Formula; Symmetry; Theory; Enthalpy of formation [eV atom⁻¹]; measured
Ti5Se4; I4/m, #87; DFT-r2SCAN; -1.2; -
CsTiOF3; Pmmm, #47; r²SCAN+rVV10; -3.5; -
L10 iron platinum; -; DFT-r2SCAN; -0.3; formation enthalpy = -45.9 kJ/mol, or -0.238 eV per atom (give or take 0.02)
RbNaBaH4; I4mm, #107; rev-vdW-DF2; -0.4; -
cubic perovskite potassium magnesium trifluoride; -; rev-vdW-DF2; -3.4; -
CsGaH4; R3m, #160; DFT-r2SCAN; -0.3; -
Mg3Al2C2; R-3m; DFT-r2SCAN; 0.0; -
LiMgSiPN4; I-4, #82; r²SCAN+rVV10; -1.2; -
SrCuH; R-3m, #166; DFT-r2SCAN; -0.3; -
CaGaGe; P63/mmc; DFT-r2SCAN; -0.6; -
antimony thiophosphate (SbPS4); P-1, #2; r²SCAN+D4; -0.3; -
Tl4V2O7; R-3m; r²SCAN+rVV10; -1.8; -
Na5YW4O16; I41/a, #88; DFT-r2SCAN; -2.5; -
Li3Ca4OsN4; Cmmm; DFT-PBEsol; -0.6; -
SrHf2N3; P-3m1; DFT-PBEsol; -1.7; -
dichromium triselenide (Cr2Se3); R-3c, #167; r²SCAN+rVV10; -0.8; Cr2Se3 (γ): formation enthalpy = -246.7 kJ/mol (298.15 K, from Gibbs energy at 453 K and calorimetric entropies, electrochemical cell)
PbBrCl3; C2/m, #12; DFT-r2SCAN; -0.9; -
K2NbSbO6; Fm-3m, #225; DFT-PBEsol; -2.1; -
holmium oxychloride (HoOCl); P4/nmm, #129; r²SCAN+D4; -3.5; formation enthalpy = -995.4 kJ/mol (powder, 298 K, oxide melt drop solution calorimetry)
LaPdSb; F-43m, #216; DFT-r2SCAN; -1.2; -
barium aluminum niobate (Ba2AlNbO6); Fm-3m, #225; DFT-r2SCAN; -3.2; -
scheelite-type bismuth(III) arsenate; -; DFT-r2SCAN; -1.4; BiAsO4 (phase not stated): formation enthalpy = -795.21 kJ/mol (298.15 K)
ZnTlAs; P63/mmc, #194; DFT-r2SCAN; -0.2; -
tetradymite-type Bi2Te2Se; -; r²SCAN+D3; -0.3; formation enthalpy = -112 kJ/mol, or -0.232 eV/atom